Calculated properties

Q: What does HSE06 give for Cs4CuAu2Ag (#25)?
A: The volume is 43.4 Å³/atom.

Q: What does r2SCAN give for plattnerite (plumbic oxide)?
A: The volume is 14.1 Å³/atom.
Measurements on it find a volume of 13.87 Å³/atom (diffraction).

Q: What does vdW-DF3-opt1 give for Na2CdGeSe3S (#8)?
A: The volume is 23.0 Å³/atom.

Task: estimate the r2SCAN-L result for BeAuVO4 (I-4).
Answer: volume 13.1 Å³/atom

Task: estimate the r2SCAN result for Sb2SO6 (#15).
Answer: volume 14.3 Å³/atom

Task: estimate the PBEsol result for Bi2O2ClBr (#99).
Answer: volume 19.6 Å³/atom

Task: estimate the HSE06 result for L12 FePt3 (remark: not the ground state).
Answer: volume 14.7 Å³/atom
Measurements on it find a volume of 14.42 Å³/atom (diffraction).

Task: estimate the TM result for Al2InP3 (#182) (-3.6% equibiaxial strain in (10-10)).
Answer: volume 16.8 Å³/atom

Task: estimate the r2SCAN+SOC result for TiPtZn (P4/nmm).
Answer: volume 15.6 Å³/atom

Q: What does r2SCAN give for CdAs2 (cadmium diarsenide) (#164)?
A: The volume is 22.0 Å³/atom.

Q: What does r2SCAN+SOC give for Mg4N2BrI (#166)?
A: The volume is 16.4 Å³/atom.

Task: estimate the HSE06 result for PbGe2Si2 (#160).
Answer: volume 24.8 Å³/atom

Q: What does PET-OMat-S (machine-learned potential) give for BaSr3C8 (#5)?
A: The volume is 20.6 Å³/atom.

Task: estimate the r2SCAN result for Nb8AsP7 (Cmm2) (-0.8% biaxial strain in the (010) plane).
Answer: volume 16.0 Å³/atom

Task: estimate the SevenNet-l3i5 (machine-learned potential) result for Mg3Zn2S4Te (P1).
Answer: volume 23.7 Å³/atom

Task: estimate the r2SCAN result for wolframite-type gallium orthoniobate.
Answer: volume 10.6 Å³/atom
Measurements on GaNbO4 (C2) find a volume of 12.59 Å³/atom (diffraction).

Task: estimate the PBEsol result for ThSi2-type YSi2 (I41/amd) (-1.5% uniaxial strain along [100]).
Answer: volume 18.7 Å³/atom
Experimentally, unstrained YSi2 (P6/mmm) has a volume of 17.71 Å³/atom (diffraction).

Task: estimate the HSE12s result for Lu3Pd6Ag2Au (#12).
Answer: volume 17.5 Å³/atom

Task: estimate the SCAN result for BaSrPtGa (#160).
Answer: volume 35.8 Å³/atom

Task: estimate the r2SCAN result for Hf3ZrC2N2 (#65).
Answer: volume 12.2 Å³/atom

Q: What does rSCAN give for ZnIn (P63/mmc)?
A: The volume is 21.1 Å³/atom.

Q: What does r2SCAN+SOC give for Mo3W5 (#119)?
A: The volume is 15.8 Å³/atom.

Task: estimate the PET-OMat-S+D3(BJ) (machine-learned potential) result for BeZn4SeTe4 (#44) (+0.5% equibiaxial strain in (100)).
Answer: volume 25.9 Å³/atom

Task: estimate the MACE-MPA-0 (machine-learned potential) result for MgZnO2 (P3m1) (+1.5% uniaxial strain along [0001]).
Answer: volume 12.3 Å³/atom

Task: estimate the BLYP result for CdPb3Sn2S6 (#6) (under an applied pressure of 1.5 GPa).
Answer: volume 27.2 Å³/atom

Task: estimate the PET-OMat-S (machine-learned potential) result for Co5IrNi2Si4 (I-42m).
Answer: volume 12.7 Å³/atom

Task: estimate the PBEsol result for LiCdAs (#186).
Answer: volume 19.9 Å³/atom

Q: What does r2SCAN+SOC give for PtGe (platinum monogermanide) (#166)?
A: The volume is 17.5 Å³/atom.
As measured, PtGe (Pnma) has a volume of 16.14 Å³/atom (diffraction).

Task: estimate the r2SCAN result for V5Cr (#65).
Answer: volume 12.9 Å³/atom

Q: What does r2SCAN+D4 give for black elemental phosphorus (-2.25% [100] uniaxial strain)?
A: The volume is 19.6 Å³/atom.
In experiments on unstrained P (Cmce), the volume is 19.03 Å³/atom (293 K, diffraction).

Task: estimate the TM result for Cs2LiAlF6 (P-3m1).
Answer: volume 15.9 Å³/atom

Task: estimate the PBEsol result for SrCd2O3 (Cmmm).
Answer: volume 15.9 Å³/atom